hybrid DFT (HSE06) predicts that V5Tc5O24 (space group P21212) has a maximum atomic magnetic moment μ_max of 1.49 μB, a μ0M of 0.00 T and a FM stabilisation energy against the most favourable competing order of -67 meV per magnetic atom. r2SCAN+U gives Ni3VO5 (space group Cm, #8) a maximum atomic magnetic moment μ_max of 1.65 μB, a μ0M of 0.00 T and a FM stabilisation energy against the most favourable competing order of -39 meV per magnetic atom. r2SCAN+rVV10 gives MnSi2Bi (space group P4/mmm) (remark: the magnetic order is undecided) a maximum atomic magnetic moment μ_max of 2.13 μB, a μ0M of 0.02 T, a spin polarization ratio at the Fermi energy (absolute value) of 6 % and a FM stabilisation energy against the most favourable competing order of -26 meV per magnetic atom. DFT (r2SCAN) predicts that Sc2Si (space group R-3, #148) (remark: the magnetic order is undecided) has a maximum atomic magnetic moment μ_max of 0.33 μB, a μ0M of 0.05 T, a spin polarization ratio at the Fermi energy (absolute value) of 6 % and a FM stabilisation energy against the most favourable competing order of 0.0 meV per magnetic atom. r2SCAN+rVV10 predicts that Mn(NH2)2 (space group I-42d, #122) has a maximum atomic magnetic moment μ_max of 3.96 μB, a μ0M of 0.00 T and a FM stabilisation energy against the most favourable competing order of -119 meV per magnetic atom. HSE06+D3 gives V3As2Se3 (space group P1, #1) a maximum atomic magnetic moment μ_max of 2.34 μB, a μ0M of 0.00 T and a FM stabilisation energy against the most favourable competing order of -99 meV per magnetic atom. r2SCAN+U gives α-NiMoO4 (space group C2/m) (remark: the magnetic order is undecided) a maximum atomic magnetic moment μ_max of 1.69 μB, a μ0M of 0.32 T and a FM stabilisation energy against the most favourable competing order of 0.0 meV per magnetic atom. Experimentally, it has an ordered moment of 1.45 μB (for Ni, 1.5 K, neutron powder diffraction). DFT (r2SCAN) gives Ni2Pd5Cu4Au (space group P-3m1, #164) (remark: the magnetic order is undecided) a maximum atomic magnetic moment μ_max of 1.15 μB, a μ0M of 0.20 T and a spin polarization ratio at the Fermi energy (absolute value) of 53 %.